Formula & Space group & System & Functional & Remark & Result & experiment \\
\hline
cubic germanium monotelluride & #225 & - & DFT-PBE & - & formation enthalpy -0.09 eV atom⁻¹ & GeTe (R3m): formation enthalpy = -33.5 kJ/mol \\
HgZnOSe & P3m1 & - & DFT-PBEsol & - & electronic density of states near the Fermi level (within about 0.2 eV) 0.318 states/eV per atom; Fermi velocity averaged over the Fermi surface 2.704 10⁵ m/s & - \\
WReS4 & #6 & - & r²SCAN+rVV10 & doubtful: it includes the strain energy of another functional's geometry & formation enthalpy -0.73 eV atom⁻¹ & - \\
WS2 (tungsten disulphide) & #164 & - & rSCAN & - & electronic density of states near the Fermi level (within about 0.2 eV) 0.352 states/eV per atom; Fermi velocity averaged over the Fermi surface 4.704 10⁵ m/s & - \\
ilmenite sodium bismuthate(V) & #148 & - & DFT-PBE & - & theoretical bandgap energy 0.89 eV & band gap = 2.6 eV \\
ordered Hf0.5Zr0.5 & #187 & -3% isotropic strain within the (0001) plane & DFT-PBEsol & - & ε_zz (z normal to the (0001) plane) 2.448 % & - \\
Co4FePt3 & #139 & +1% isotropic strain within the (001) plane & DFT-PBE & - & D(E_F) 1.203 states/eV per atom; largest local magnetic moment (spin contribution) 2.994 μ_B; average in-plane normal stress (+ tensile, − compressive) 2.491 GPa & - \\
ordered Ga0.5Al0.5Sb & #115 & - & DFT (LDA) & - & theoretical lowest direct band-gap energy E_dir 0.409 eV & - \\
HfSeTe & - & 2D sheet, cell parameters taken from MoSeTe & DFT (LDA) & - & vacuum work function 4.68 eV & - \\
CdZnMn4O8 & #22 & - & DFT-PBEsol & - & longest O–X distance (X = first-shell neighbor) 2.203 angstrom & - \\
SrZnHf2O6 & #123 & - & DFT-PBEsol & doubtful & directional harmonic mean hole mass ⟨1/m_h*⟩⁻¹ 1.500 m₀ & - \\
ZnS & P3m1 & - & DFT-PBE & - & low-frequency dielectric constant 9.3 & ZnS (F-43m): static permittivity = 8.9 (300 K, oscillator fit to infrared reflectivity) \\
CsBa2PI2 & #187 & - & LAK & - & theoretical bandgap energy 1.27 eV & - \\
Ni12Al4C & P4/mmm & - & DFT-PBE & - & largest local magnetic moment (spin contribution) 0.140 μ_B & - \\
WGeSi2O8 & #156 & - & DFT (r2SCAN) & - & formation enthalpy -2.25 eV atom⁻¹ & - \\
ordered PtGe0.25Si0.75 & #160 & - & DFT (r2SCAN) & doubtful: it includes the strain energy of another functional's geometry & formation enthalpy -0.48 eV atom⁻¹ & - \\